Computed values

## W3Mo2 (Fmmm), -1.5% uniaxial strain along [001]
PBEsol results
density of states within about 0.2 eV of the Fermi level: 0.523 states/eV per atom
uniaxial stress, positive in tension: -5.715 GPa

## Cu2Te2Se (C2/m)
WC results
density of states within about 0.2 eV of the Fermi level: 0.543 states/eV per atom

## In5 P2 Sb3 (Immm), +3.38% [100]/[001] shear strain
r2SCAN results
density of states within about 0.2 eV of the Fermi level: 0.500 states/eV per atom
energy relative to the unstrained cell: 2.657 meV/atom
shear stress: 1.029 GPa

## Li1 Ni3 (I4/mmm)
LDA results
density of states within about 0.2 eV of the Fermi level: 1.171 states/eV per atom
spin polarisation near the Fermi level: -38.88 %
largest spin moment on one atom: 0.506 μB

## MnCo3Fe2Ni2 (P-4m2), on the lattice of MnCo3Pt2Ni2
r2SCAN results
density of states within about 0.2 eV of the Fermi level: 0.683 states/eV per atom
spin polarisation near the Fermi level: -59.12 %
largest spin moment on one atom: 3.782 μB
orbital moment of the most magnetic element: 0.013 μB

## Ni4TiSi3 (Cmm2)
PBEsol results
density of states within about 0.2 eV of the Fermi level: 0.398 states/eV per atom
shear modulus (Hill average): 58.38 GPa
Young's modulus (Hill average): 158.6 GPa
Poisson's ratio (Hill average): 0.358
longitudinal speed of sound in a polycrystal: 6.349 km/s
transverse speed of sound in a polycrystal: 2.985 km/s

## lithium peroxide (P6$_{3}$/mmc), starting from the wurtzite structure
LDA results
density of states within about 0.2 eV of the Fermi level: 1.143 states/eV per atom
energy relative to the P63/mmc structure: 583.1 meV/atom

## Re3S4Te2 (P3m1)
r²SCAN+rVV10 results
density of states within about 0.2 eV of the Fermi level: 0.741 states/eV per atom

## BaZnIn (P-6m2)
r2SCAN results
density of states within about 0.2 eV of the Fermi level: 0.540 states/eV per atom
mean Fermi velocity: 4.365 10⁵ m/s
energy relative to the C2/m structure: 9.42 meV/atom

## TiPdCuIn (F-43m)
LAK results
density of states within about 0.2 eV of the Fermi level: 0.498 states/eV per atom
mean Fermi velocity: 3.492 10⁵ m/s

## delta2-molybdenum mononitride, +3.6% [11$\bar{2}$0]/[1$\bar{1}$00] shear strain
WC results
density of states within about 0.2 eV of the Fermi level: 0.483 states/eV per atom
mean Fermi velocity: 6.757 10⁵ m/s

## CdPdPtGe2 (I-4m2)
r2SCAN results
density of states within about 0.2 eV of the Fermi level: 0.342 states/eV per atom

## neptunium (P4/nmm)
r2SCAN results
density of states within about 0.2 eV of the Fermi level: 1.839 states/eV per atom
mean Fermi velocity: 2.403 10⁵ m/s
shear modulus (Hill average): 97.34 GPa
Young's modulus (Hill average): 250.9 GPa
energy relative to the Pnma structure: 96.91 meV/atom
Poisson's ratio (Hill average): 0.289
experiment: Np (Pnma): shear modulus 82.8 GPa (polycrystal, 298 K, ultrasonic pulse overlap), Young's modulus 200 GPa (polycrystal, 298 K, From ultrasonic longitudinal and shear speeds), Poisson's ratio 0.22 (polycrystal, 298 K, From ultrasonic longitudinal and shear speeds)

## Ni3AuSe (Pm-3m)
r2SCAN results
density of states within about 0.2 eV of the Fermi level: 0.601 states/eV per atom
elastic constant C11: 289.0 GPa
elastic constant C12: 35.46 GPa
elastic constant C44: -11.93 GPa

## Hf2VNi3 (R-3m)
r²SCAN+rVV10 results
density of states within about 0.2 eV of the Fermi level: 1.063 states/eV per atom

## C4 Mo1 Ti2 Zr1 (C2/m)
r2SCAN results
density of states within about 0.2 eV of the Fermi level: 0.330 states/eV per atom
shear modulus (Hill average): 193.1 GPa
Young's modulus (Hill average): 468.6 GPa
Poisson's ratio (Hill average): 0.213
longitudinal speed of sound in a polycrystal: 9.145 km/s
transverse speed of sound in a polycrystal: 5.521 km/s

## Mg1 Rh4 Ti1 Zn2 (P4/mmm)
r2SCAN results
density of states within about 0.2 eV of the Fermi level: 0.354 states/eV per atom

## As2 Hg4 Sr1 (R$\bar{3}$m)
HSE06 results
density of states within about 0.2 eV of the Fermi level: 0.255 states/eV per atom

## Au1 Sb2 Si4 (C2/m), biaxially strained by -2% in the (001) plane
mBEEF results
density of states within about 0.2 eV of the Fermi level: 0.260 states/eV per atom

## Cu3 La2 Sn4 Zn1 (P$\bar{4}$m2), biaxially strained by -0.75% in the (001) plane
mBEEF results
density of states within about 0.2 eV of the Fermi level: 0.324 states/eV per atom

## Ag4 Au3 Sr2 (Fmmm)
r²SCAN+SOC results
density of states within about 0.2 eV of the Fermi level: 0.340 states/eV per atom

## Nb2 Se3 (P2$_{1}$/m)
optB88-vdW results
density of states within about 0.2 eV of the Fermi level: 0.505 states/eV per atom

## palladium
r2SCAN results
density of states within about 0.2 eV of the Fermi level: 2.162 states/eV per atom
mean Fermi velocity: 2.928 10⁵ m/s
energy relative to the bcc structure: -43.72 meV/atom

## Al4 Ni3 Rh1 (P4/mmm)
r2SCAN results
density of states within about 0.2 eV of the Fermi level: 0.495 states/eV per atom